TaNbCu3Al3 (space group P4mm) / LDA / near-Fermi-level density of states (DOS, window half-width ≈ 0.2 eV): 0.503 states/eV per atom
Lu2Ge2O7 (space group C2/m) / r²SCAN / electron effective mass m*: 0.41 m_e
Ag1 Cu1 In2 S3 Se1 (space group #1) / MACE-MPA-0 (machine-learned potential) / S-wave velocity of the polycrystalline material: 1.838 km/s / θD from the mean sound velocity: 212.3 K
Cs2MgPbSe4 (space group I-42m) / r2SCAN+rVV10 / heat of formation: -1.08 eV per atom
γ-CuTi-type TiAg, under +1.2% shear between [100] and [001] / r²SCAN (remark: without LO-TO splitting) / highest phonon wavenumber at q = 0 (without LO–TO splitting): 302 cm^-1
fcc metallic silver, -1.5% biaxial strain parallel to (111) / LAK / computed band gap: 0.00 eV; vs experimental value: unstrained Ag (Fm-3m): band gap = 0 eV (a metal, no gap)
osbornite (titanium(III) nitride), -2% biaxial strain parallel to (111) / GFN1-xTB (tight binding) / average volume per atom: 9.0 A^3/atom; vs experimental value: unstrained TiN (Fm-3m): volume = 9.51 Å³/atom (diffraction)
B20 NiSi (space group P213), -3% biaxial strain in the (001) plane / r²SCAN / calculated density: 6.563 g/cm3 / nearest-neighbor distance averaged over all atoms: 2.330 Å / shortest center-to-vertex distance in the Si coordination polyhedron: 2.330 Å / longest Si–X distance (X = first-shell neighbor): 2.454 Å / strain perpendicular to the (001) plane: 4.865 %; vs experimental value: unstrained NiSi (Pnma): density = 5.927 g/cm³ (X-ray)
AgSbS2 (space group Pnma) / BEEF-vdW / heat of formation: -0.25 eV per atom; vs experimental value: AgSbS2 (phase not stated): formation enthalpy = -103 kJ/mol (298 K, EMF)
Ca1 La2 O6 Sn1 (space group #146) / r2SCAN0+SOC / computed Eg (direct): 6.925 eV
Cd1 Mg1 O3 Zn1 (space group #8) / HSE / electron effective mass m*: 0.28 m_e
La3 S6 Y1 (space group #156) / r2SCAN+SOC / computed Eg (direct): 2.619 eV